DFT results

MS2 run on Ag2CdSiSe4 (space group I-42m), +1% uniaxial strain along [001] finished: calculated minimum direct band gap = 0.779 eV
DFT-PBEsol run on ordered Ca₂Ta₀.₅Nb₀.₅N₃ (space group C2) finished: calculated minimum direct band gap = 1.544 eV
DFT-HSE06 run on ordered RbNaSe₀.₅Te₀.₅ (space group P4mm), at the lattice parameters of K₂Na₂SeTe finished: calculated minimum direct band gap = 2.955 eV
DFT-HSE06 run on Sr₃GeO₅ (space group P4̄3m), at 15 gigapascals finished: calculated minimum direct band gap = 4.177 eV
DD-PBE0 run on SnFCl (space group P4/nmm) finished: calculated minimum direct band gap = 4.099 eV
revPBE0 run on beta-BaHfP₂O₈, under biaxial strain of +0.75% in the (0001) plane finished: calculated minimum direct band gap = 7.049 eV
r²SCAN+SOC run on ordered HgSe₀.₂₅Te₀.₇₅ (space group Pm), at the lattice parameters of Cd₄SeTe₃ (remark: doubtful: the gap is so narrow that the bands may be crossed or inverted) finished: calculated minimum direct band gap = 0.028 eV
DFT-PBEsol run on Zr₂N₂O (space group I4/mmm) finished: calculated minimum direct band gap = 1.873 eV
evGW0@PBEsol run on BeCd₃S₄ (beryllium cadmium sulfide) (space group I4̄2m), at the lattice parameters of BeCd₃Se₄ finished: calculated minimum direct band gap = 2.140 eV
DFT-HSE06 run on gallium orthoarsenate (space group Cmmm) finished: calculated minimum direct band gap = 2.736 eV, hole effective mass (harmonic mean over directions) = 1.335 m₀
mBJ run on TlAuI₂ (thallium gold iodide) (space group C2/m), +1% [001] uniaxial strain, lateral dimensions fixed finished: calculated minimum direct band gap = 2.902 eV
DSH run on ordered Sn₀.₅Si₀.₅S₂ (space group I4̄) finished: calculated minimum direct band gap = 4.218 eV
DFT-HSE06 run on ordered Cs₁.₂₅K₀.₇₅S₀.₅Se₀.₅ (space group Cm), uniaxial [100] strain of +1.2% finished: calculated minimum direct band gap = 2.863 eV
TPSSh run on ordered Cs₀.₅Na₀.₅HI₂ (space group I422) finished: calculated minimum direct band gap = 3.879 eV
DFT-r2SCAN run on monoclinic Cu₂SiS₃, (001)-plane biaxial strain: +3%, cell clamped out of plane finished: calculated minimum direct band gap = 1.380 eV; vs experiment: unstrained Cu2SiS3 (Cc): band gap = 2.56 eV (powder)
DFT (LDA) run on ordered Mg₀.₂Zn₀.₈O (space group I4/m) finished: calculated minimum direct band gap = 2.562 eV; vs experiment: Mg0.2Zn0.8O (alloy, Fm-3m): smallest direct gap = 4.73 eV (film, abstract says band gap)